Within r²SCAN+rVV10, SnHg4S3Te2 (R3m, rhombohedral) is found to have a calculated band gap of 0.00 eV.
Within TM, Mn2MgB2 (I4/mmm, tetragonal) is found to have a calculated band gap of 0.00 eV.
Within MS2, CoIr2MgC (P4/mmm, tetragonal) is found to have a calculated band gap of 0.00 eV.
Within mBJ, CaC2 (calcium carbide) (I4/mmm, tetragonal) ((001)-plane biaxial strain: +3%) is found to have a calculated band gap of 2.84 eV.
Ni2GeO4 (Fd-3m) was studied in HSE06, where its calculated band gap equals 3.89 eV.
ScPdAs2 (P4/nmm) was studied in PBEsol+DMFT, where its calculated band gap equals 0.00 eV.
BiO2 (bismuth dioxide) (I41/amd, tetragonal) was studied in MS-B86bl, where its calculated band gap equals 0.00 eV. Experiment gives BiO2 (C2/c) an optical gap of 2.0 eV (at an unstated temperature).
LN-type zinc metastannate was studied in DSH, where its calculated band gap equals 4.04 eV. As measured, it has a band gap of 3.4 eV.
Within r²SCAN, In4B3P6Sb (R3m, rhombohedral) is found to have a calculated band gap of 0.00 eV.
Within r²SCAN, CoY3Te (P21/m, monoclinic) (strained +4.5% in shear between [010] and [100]) is found to have a calculated band gap of 0.00 eV.
Within DD-r²SCANH, MgSr4S5 (I4/mmm, tetragonal) is found to have a calculated band gap of 3.90 eV.
Within GW (G0W0 from r²SCAN), HgF (mercurous fluoride) (I4/mmm, tetragonal) (pressure: 1 GPa) is found to have a calculated band gap of 3.31 eV.
Within vdW-DF3-opt1, In4CdP4S (R3m, rhombohedral) ((0001)-plane biaxial strain: +2%) is found to have a calculated band gap of 0.25 eV.
Sb4GaAs5 (I-4, tetragonal) (lattice parameters set to In4GaAs5 values) was studied in PBEsol, where its calculated band gap equals 0.00 eV.
RhSn2 (I4/mcm) (+2% biaxial strain in the (001) plane) was studied in AM05, where its calculated band gap equals 0.00 eV. Experimentally, unstrained RhSn2 (C16, I4/mcm) has a band gap of 0 eV (a metal, no gap).
Within LDA+SOC, tetragonal Pt2LaGe2 is found to have a calculated band gap of 0.00 eV. Measurements on Pt2LaGe2 (P21/c) find a band gap of 0 eV (a metal, no gap).
Within vdW-DF2, In4Co6NiAu (P3m1, trigonal) (lattice parameters set to AuAgCo6In4 values) is found to have a calculated band gap of 0.00 eV.
Within r²SCAN, Hg2Ba (Imma, orthorhombic) is found to have a calculated band gap of 0.00 eV.
FeRhSr2Ge2 (P-4m2, tetragonal) was studied in r²SCAN, where its calculated band gap equals 0.00 eV.
Within HSE06, SnBrI (Pnma) (+1.5% biaxial strain in the (001) plane, other dimensions held) is found to have a calculated band gap of 3.03 eV.
Within PBEsol, ZnHf2O (Cmcm, orthorhombic) is found to have a calculated band gap of 0.00 eV.
BeSe2 (Pnnm, orthorhombic) (pressure: 4 GPa) was studied in r²SCAN-L, where its calculated band gap equals 0.38 eV.
Within AM05, ordered V2CSn0.5Ge0.5 (P-6m2, hexagonal) is found to have a calculated band gap of 0.00 eV.
In8AlGaP6Sb4 (C2) was studied in HSE06, where its calculated band gap equals 0.59 eV.